Calculated properties

crystal & space group & system & functional & theoretical energy band gap [eV] & measured \\
\hline
zincblende aluminium arsenide(110) surface & F-43m, No. 216 & thickness t = 6.1 Å & PBE0@PBE & 1.58 & bulk AlAs (F-43m): band gap 2.16 eV (approximate) \\
monoclinic GeSiN$_{2}$O(010) surface & Cm, No. 8 & thickness t = 4.5 Å & HSEsol & 2.01 & - \\
rhombohedral ScSbSeTe$_{2}$ & R3m, No. 160 & sheet, 1 ML & LDA & 0.96 & - \\
tetragonal TiV$_{4}$Si$_{3}$ & I4/mcm, No. 140 & - & LDA & 0.00 & - \\
orthorhombic SrNiO$_{2}$(001) surface & Cmcm, No. 63 & thickness t = 7.4 Å & r2SCAN & 0.63 & - \\
monoclinic Co$_{3}$Pd$_{4}$(100) surface & C2/m, No. 12 & thickness t = 10.5 Å & PBEsol & 0.00 & - \\
Rh$_{3}$Si$_{2}$ & - & (0001) film, ca. 10 Å thick & PBE & 0.00 & - \\
monoclinic Sb$_{8}$Se$_{5}$S$_{7}$ & Pm, No. 6 & - & LDA & 0.81 & - \\
rhombohedral Cd$_{3}$In(10-10) surface & R-3m, No. 166 & thickness t = 3.9 Å & PBEsol & 0.00 & - \\
orthorhombic CsKAg$_{2}$O$_{2}$ & Immm, No. 71 & - & HSE06 & 2.93 & - \\
double perovskite tricalcium tungstate & - & - & HSE06@PBE & 5.05 & band gap 3.6 eV (powder, diffuse reflectance) \\
tetragonal Tl$_{2}$ScAlF$_{8}$ & I4/mmm, No. 139 & - & B3LYP & 6.05 & - \\